Simulation summary

DFT-r2SCAN predicts that tetragonal ScHf₄N₄ (I4/m) has a shear modulus of 140 GPa and a Young's modulus of 347 GPa.
DFT-PBEsol gives A15 Mo₃Ir(321) surface a work function of 4.4 eV.
r2SCANh, of the electrons alone, at long wavelengths gives Pb4La4Ti7O24 (Cmce) a birefringence of 0.068 and a refractive index of 2.299.
Boltzmann equation in the hybrid HSE06 predicts that Mg6SiO8 (Fm-3m) (temperature: 300) has a mean lattice thermal conductivity in HSE06 at 300 K of 16.1 W/(m K), a lattice thermal conductivity in its worst direction at 300 K by the Boltzmann equation in HSE06 of 16.09 W/(m K), a ratio of the best direction's lattice thermal conductivity to the worst's at 300 K by the Boltzmann equation in HSE06 of 1.00, a mean width of the phonons, as a share of their frequency, at 300 K by the Boltzmann equation in HSE06 of 1.14 % and a share of the lattice thermal conductivity that is tunnelling between modes at 300 K by the Boltzmann equation in HSE06 of 4.77 %.
DFT-r2SCAN predicts that FeO (C2/m) has a largest atomic moment of 3.30 μB and a magnetisation of 0.00 T. When FeO (Fm-3m) is measured, the ordered moment is 4.03 μB (for Fe, for the composition Fe₀.₉₉O, at 8 K, by neutron diffraction, on a powder).
DFT-r2SCAN predicts that cubic Bi₂Re₂O₇ (Fd3̄m) has a magnetic moment of 0.0 μB/atom.
r2SCAN+rVV10 gives orthorhombic CsAu₂ (Pmma) a formation energy of -0.2 eV/atom.
Eliashberg theory (on r2SCAN's linear response, with PBEsol's spin-orbit correction) predicts that Sn2Te3 (R-3m) has a Sommerfeld coefficient γ in r2SCAN, with any correction for spin-orbit coupling of 11.40 mJ/(mol K²), a superconducting temperature by anisotropic Eliashberg theory in r2SCAN, with any correction for spin-orbit coupling of 3.0 K, an electron-phonon coupling λ of 0.83, a superconducting temperature by isotropic Eliashberg theory of 2.8 K, a spread of the superconducting gap over the Fermi surface in r2SCAN, with any correction for spin-orbit coupling of 36 % and a London penetration depth without defects in r2SCAN, with any correction for spin-orbit coupling of 80 nm.
r2SCAN+rVV10 predicts that C17H50Br (P1) (remark: the magnetic order is undecided) has a largest atomic moment of 0.24 μB, a magnetisation of 0.01 T and a size of the spin polarisation at Fermi level of 72 %.
DFT-r2SCAN predicts that monoclinic Cu₂CdSiTeSe₃ (Cm) has a density of 5.53 g/cm³, an energy above competing phases of 21 meV/atom and a cohesive energy of 3.32 eV/atom.
r2SCAN+U gives WSi2O6 (I-42m) a density of 2.78 g/cm³ and an energy above competing phases of 241 meV/atom.
r2SCAN+rVV10 predicts that orthorhombic HfTe₅ (Cmcm) (temperature: 300) has a share of the heat-carrying phonons' scattering that is by four-phonon collisions at 300 K by the Boltzmann equation in r2SCAN of 9.8 % and a free path beyond which half of the heat is carried at 300 K by the Boltzmann equation in r2SCAN of 19.8 nm.
Boltzmann equation in PET-MAD, on a structure that the potential relaxed and DFT didn't gives rhombohedral Cu₃Au₃Nb₂Te₈ (R3m) (temperature: 300) a mean lattice thermal conductivity at 300 K by the Boltzmann equation in a learned potential of 1.98 W/(m K), a mean lattice thermal conductivity with one isotope of each element at 300 K by the Boltzmann equation in a learned potential of 1.98 W/(m K), a mean width of the phonons, as a share of their frequency, at 300 K by the Boltzmann equation in a learned potential of 2.36 %, a share of the lattice thermal conductivity that is tunnelling between modes at 300 K by the Boltzmann equation in a learned potential of 3.15 %, a share of the heat-carrying phonons' scattering that is by four-phonon collisions at 300 K by the Boltzmann equation in a learned potential of 13.8 % and a free path beyond which half of the heat is carried at 300 K by the Boltzmann equation in a learned potential of 131.5 nm.
DFT-r2SCAN gives orthorhombic HfVMo (Imma) a magnetic moment of 0.0 μB/atom.
r2SCAN+rVV10 predicts that hexagonal NbRhGe(213̄1) surface (P6̄2m) has a surface energy of 2.3 J/m2.
DFT-r2SCAN predicts that hexagonal MoTc₂C₂ (P6₃/mmc) has a shear modulus of 226 GPa and a Young's modulus of 561 GPa.